{"formula": "infinite-layer CaCuO₂", "case": "under uniaxial strain of +0.75% in the [110] direction", "xc": "DFT-PBEsol", "volume per atom [A^3/atom]": 11.5}
{"formula": "MgCd2Zn2Se5", "sg": "Imm2", "xc": "WC", "volume per atom [A^3/atom]": 26.0}
{"formula": "AuBiW2O8", "sg": "I-4", "xc": "DFT-PBEsol", "volume per atom [A^3/atom]": 13.3}
{"formula": "cubic CeAu₂Al", "sg": "Fm-3m", "xc": "DFT-r2SCAN", "remark": "doubtful", "volume per atom [A^3/atom]": 21.1}
{"formula": "rhombohedral Ir", "sg": "R-3m", "xc": "PET-OMat-S (machine-learned potential)", "volume per atom [A^3/atom]": 14.6, "lab value": "Ir (Fm-3m): volume = 14.15 Å³/atom (diffraction)"}
{"formula": "monoclinic CsBeBrCl₂", "sg": "Cc", "case": "under uniaxial strain of +1.2% in the [100] direction", "xc": "DFT-r2SCAN", "volume per atom [A^3/atom]": 31.7}
{"formula": "rhombohedral Sc₂InGaN₄", "sg": "R3m", "case": "under uniaxial strain of +0.8% in the [0001] direction", "xc": "DFT-PBEsol", "volume per atom [A^3/atom]": 11.1}
{"formula": "tetragonal LaAuGa₆", "sg": "P4/mmm", "xc": "DFT-r2SCAN", "volume per atom [A^3/atom]": 19.7}
{"formula": "cubic TiRuAl₂", "sg": "F-43m", "xc": "vdW-DF-cx", "volume per atom [A^3/atom]": 14.4}
{"formula": "tetragonal ScRhIr₂", "sg": "P4/mmm", "xc": "MS-B86bl", "volume per atom [A^3/atom]": 14.9}
{"formula": "orthorhombic In₄AlPAs₄", "sg": "Imm2", "case": "under uniaxial strain of +2% in the [100] direction", "xc": "DFT-PBEsol", "volume per atom [A^3/atom]": 26.7}
{"formula": "wolframite-type InVO₄", "case": "-1.5% biaxial strain parallel to (001)", "xc": "MACE-MPA-0 (machine-learned potential)", "volume per atom [A^3/atom]": 11.3, "lab value": "unstrained InVO4 (Cmcm): volume = 13.53 Å³/atom (diffraction)"}